First-principles data

tetragonal LiKSe [#129], under uniaxial strain of +0.8% in the [100] direction / DFT (PBEsol) / cell volume per atom: 23.9 A^3/atom [experiment: unstrained LiKSe (P4/nmm): volume 24.62 Å³/atom (diffraction)]
monoclinic Sn$_{4}$S$_{2}$SeTe [#6], lattice parameters set to Ge$_{4}$S$_{2}$SeTe values / DFT-LDA / density of electronic states g(E) within roughly 0.2 eV on either side of the Fermi level: 0.079 states/eV per atom
tetragonal PbCdS$_{2}$ [#115] / BLYP / heat of formation: -0.62 eV per atom
rhombohedral NbLi$_{2}$AsO$_{6}$ [#146], under uniaxial strain of -1.5% in the [0001] direction / DFT (PBEsol) / average electron effective mass: 1.13 m_0
W$_{2}$Se$_{3}$S, two-dimensional crystal, biaxially strained in plane by +2.4% / DFT (PBEsol) / m$_{h}$* (harmonic average over directions): 2.126 m_0
GaSe, two-dimensional crystal / DFT (PBEsol) / calculated bandgap: 2.09 eV
orthorhombic AlB$_{5}$As$_{6}$ [#38] / PBE+D3(BJ) / density of electronic states g(E) within roughly 0.4 eV on either side of the Fermi level: 0.069 states/eV per atom
tetragonal perovskite TiPbO$_{3}$ / MACE-MPA-0 (machine-learned potential) / cell volume per atom: 14.4 A^3/atom [experiment: volume 12.63 Å³/atom (diffraction)]
orthorhombic FeMgF$_{4}$ [#65], under uniaxial strain of -1.5% in the [001] direction / rSCAN / maximum spin magnetic moment on a single atom: 3.728 μB / longitudinal stress in uniaxial tension (+) or compression (−): -2.058 GPa
tetragonal Al$_{2}$BiScO$_{6}$ [#123] / DFT (PBEsol) (remark: without LO-TO splitting) / highest optical phonon frequency at Γ: 808 cm-1
rhombohedral Sn$_{2}$ZnCdO$_{6}$ [#146], ε$_{biax}$ = +1.5% in the (10$\bar{1}$0) plane, all other strains zero / PBE0@PBE / calculated bandgap: 3.64 eV
MgPbZn2Te4 [P-4m2], on the lattice of MgCdZn2Te4 / SCAN / calculated lowest direct bandgap: 1.562 eV
rhombohedral GaInP$_{2}$ [#160], biaxially strained by +2% in the (0001) plane / GFN1-xTB (tight binding) / cell volume per atom: 24.8 A^3/atom
4H-SiC / PET-OMat-S (machine-learned potential) / heat of formation: -0.26 eV per atom [experiment: formation enthalpy -66.6 kJ/mol (4H)]
KTaO3 [Pm-3m] / DFT-LDA / crystallographic density D$_{x}$: 7.156 g/cm³ / mean distance to the closest neighbouring atom: 2.145 angstrom / lattice constant a: 3.962 angstrom / ⟨d$_{NN}$⟩ (K site, 3-fold coordination): 2.802 angstrom [experiment: density 7.022 g/cm³ (cubic perovskite, calculated from crystal structure), a = 3.989 Å (single crystal)]
orthorhombic BiAgS$_{2}$ [#38] / DFT (PBEsol) / crystallographic density D$_{x}$: 7.206 g/cm³ / mean distance to the closest neighbouring atom: 2.619 angstrom / lattice constant a: 3.865 angstrom / lattice parameter b: 3.656 angstrom / c: 12.43 angstrom / ⟨d$_{NN}$⟩ (Ag site, 5-fold coordination): 2.675 angstrom [experiment: BiAgS2 (matildite, P-3m1): density 6.9 g/cm³ (specific gravity of mineral)]